First-principles data

monoclinic Si2H2Cl4 (P21/c), at 6 GPa / r²SCAN+rVV10 / lowest optical phonon at the zone centre (negative if imaginary) 60.99 cm⁻¹
orthorhombic Pt3PdNi4 (Pmm2) / DFT (r2SCAN) / net magnetic moment 0.61 μB/atom
cubic Cu7Ag (Fm-3m) / DFT (r2SCAN) / formation energy 0.07 eV/atom
monoclinic NiPS3 (C2/m), uniaxially strained by +3% along [100] / rev-vdW-DF2 / net magnetic moment 0.00 μB/atom
monoclinic ordered Zr0.25Ti0.75S2 (P2/m) / PET-MAD-S 1.6+D3(BJ) (machine-learned potential) / volume 20.5 Å³/atom
CuV2O6 (P-1) / hybrid DFT (HSE06) (remark: doubtful) / mean electron effective mass 2.34 m_e
hexagonal HfTe2 (P63mc) / vdW-DF3-opt2 / volume 30.3 Å³/atom
B-Ta2O5 (C2/c), +1.5% biaxial (001) strain at constant perpendicular cell length / DFT (r2SCAN) / calculated smallest direct gap 3.620 eV; vs expt.: unstrained Ta2O5 (Amm2): band gap = 4.0 eV (powder, diffuse reflectance)
orthorhombic SrInSn4 (Immm) / SCAN+rVV10 / formation energy -0.34 eV/atom
rhombohedral ScInGaAlS6 (R3) / SevenNet-0+D3(BJ) (machine-learned potential) (remark: without LO-TO splitting) / highest zone-center phonon frequency 357 cm-1
hexagonal PtNi7 (P-6m2) / optB88-vdW / net magnetic moment 0.58 μB/atom
tetragonal ZrTlAl2 (P4/mmm) / DFT (LDA) / volume 18.6 Å³/atom
orthorhombic CsHg2InTe4 (I222) / DFT (r2SCAN) / calculated band gap 1.70 eV
orthorhombic AgTaNbSb3 (I212121) / PET-OMat-S (machine-learned potential) / formation energy 0.00 eV/atom
rhombohedral CdZrF6 (R-3) / hybrid DFT (HSE06) / formation energy -3.36 eV/atom
Na3Mn2BiO6 (C2), +0.75% biaxial strain in the (001) plane / DFT (r2SCAN) / net magnetic moment 0.00 μB/atom
CdGa4As4Se (R3m) / PET-OMAD-S (machine-learned potential) / formation energy -0.34 eV/atom
hexagonal LaNiSb (P63/mmc), +1.2% isotropic strain within the (10-10) plane / DFT (r2SCAN) / density of states within about 0.2 eV of the Fermi level 0.453 states/eV per atom / energy relative to the unstrained cell 2.041 meV/atom / mean in-plane stress, positive in tension 1.189 GPa
COSe (R3m), +1.5% biaxial strain in the (10-10) plane / SevenNet-l3i5+D3(BJ) (machine-learned potential) / lowest optical phonon at the zone centre (negative if imaginary) 42.08 cm⁻¹
In2C3P6 (Cmmm) / DFT-PBEsol (remark: doubtful: it relaxed to a cell whose proportions differ from the given one's by over 8%) / density of states within about 0.4 eV of the Fermi level 0.297 states/eV per atom
B20 CoGe (P213), -3.6% biaxial strain in the (001) plane / DFT (r2SCAN) / energy relative to the unstrained cell 31.10 meV/atom / mean in-plane stress, positive in tension -12.01 GPa
orthorhombic Ga2PN (Amm2) / HSE12s / calculated band gap 0.92 eV
orthorhombic V4CdO10 (Amm2), uniaxially strained by +1.5% along [001] / hybrid DFT (HSE06) (remark: doubtful) / calculated band gap 1.64 eV
trigonal KIrSe2 (P-3m1), cell parameters taken from KIrS2 / DFT (r2SCAN) / elastic constant C33 149.7 GPa / elastic constant C44 55.57 GPa / Poisson's ratio (Hill average) 0.325 / longitudinal speed of sound in a polycrystal 4.693 km/s / transverse speed of sound in a polycrystal 2.388 km/s / elastic Debye temperature 291.9 K